## AlSCl (P213)
r²SCAN results
enthalpy of formation: -1.47 eV/atom

## orthorhombic SrLa2Se2S2 (I212121, #24)
r2SCAN with the gap of HSE06, with independent particles results
imaginary refractive index k of the film at 248 nm: 1.59
optical constant n of the film at a wavelength of 248 nm: 2.79

## rhombohedral LaYZn2P2O2 (R3m, #160), temperature: 300, mass of: Y, mass: 138.9
Boltzmann equation in PET-MAD, on a structure that the potential relaxed and DFT didn't, with Y's mass set to 138.9 results
MLIP-BTE ⟨κl⟩ at 300 K with one element assigned a different mass: 5.95 W/m-K
phonon thermal conductivity κph in the best heat-conducting direction at 300 K with the mass of one atomic species altered (Boltzmann transport, machine learning interatomic potential): 7.27 W/m-K
Boltzmann-transport lattice thermal conductivity κl along the poorest-conducting direction at 300 K from a machine-learned force field after mass substitution on one element: 3.31 W/m-K
κ_lat anisotropy (max/min) at 300 K from the phonon BTE using an ML potential, with mass substitution on one element: 2.20
average isotopically pure lattice thermal conductivity at 300 K (BTE, machine-learning potential, atomic mass of one element changed): 6.08 W/m-K
phonon ⟨Γ/ω⟩ at 300 K (MLIP, BTE, modified mass for one element): 2.19 %

## monoclinic niobium arsenide (NbAs2) (C2/m, #12), (20-1) face
r²SCAN results
work function: 4.99 eV

## Ni4VO5 (I4/m), temperature: 300
Boltzmann equation in PET-OMat, on a structure that the potential relaxed and DFT didn't results
remark: without scattering by spins
BTE-calculated LTC along the b axis at 300 K using a machine-learning force field (MLFF): 11.16 W/m-K
c-axis lattice thermal conductivity at 300 K from the Boltzmann transport equation with a machine-learned potential: 10.90 W/m-K

## Ga3AlAs4 (I-42m)
r2SCAN+rVV10 results
density: 4.93 g/cm³
energy relative to competing phases: 3 meV atom⁻¹
cohesive energy Ec: 3.61 eV/atom

## VO (P63/mmc)
r2SCAN+U results
volume: 10.0 Å3/atom
measured: VO (Fm-3m): volume 8.74 Å³/atom (diffraction)

## tetragonal Ag2MgSiTe4 (I-4, #82), (102) face
r2SCAN+rVV10 results
specific surface energy: 0.46 J/m2

## tetragonal lead telluride (PbTe3) (P4/mmm, #123)
G₀W₀@r2SCAN results
Fermi-level band narrowing in r2SCAN-based single-shot GW: -3 %
occupied quasiparticle bandwidth from one-shot GW on r2SCAN: 5.57 eV
quasiparticle renormalization factor Z at EF from G₀W₀ on top of r²SCAN: 0.73

## TaMo (Pm-3m), wavelength: 633, thickness: 10
r²SCAN results
b*: 2
C*ab: 3
solar absorption efficiency of a flat surface: 34 %
visible light transmittance of a film 10 nm thick: 27 %
hyperbolic bandwidth: 0.00 eV
reflectance difference between polarizations at 633 nm: 0 points

## NaLiSn2Br3Cl3 (R3)
r2SCAN+rVV10 results
bulk modulus: 14 GPa

## tetragonal ScTi4C4O (P4/nmm, #129), (001) face
r²SCAN results
specific surface energy: 0.75 J/m2